DFT results

At the DFT-PBE level, VMoAs2 (space group No. 164) shows a volume of 15.8 Å³/atom.

At the PET-OMat-S+D3(BJ) (machine-learned potential) level, Sc3AlN4 (space group R-3m) shows a volume of 10.5 Å³/atom.

According to DFT (LDA), GaAlO3 (space group R3c) has a volume of 8.9 Å³/atom.

According to DFT-PBEsol, ordered In1.5Al0.5O3 (space group No. 146) has a volume of 11.6 Å³/atom.

According to EAM (force field), PtAu (space group No. 166) has a volume of 16.0 Å³/atom.

According to DFT-PBE, NiFe (space group No. 129) has a volume of 11.4 Å³/atom. Measurements on NiFe (P4/mmm) find a volume of 11.49 Å³/atom (diffraction).

At the DFT (LDA) level, PbSb2Te4 (space group No. 166) shows a volume of 31.6 Å³/atom.

At the rigid-ion Morse (force field) level, Ti2SnO6 (space group No. 21) shows a volume of 20.7 Å³/atom.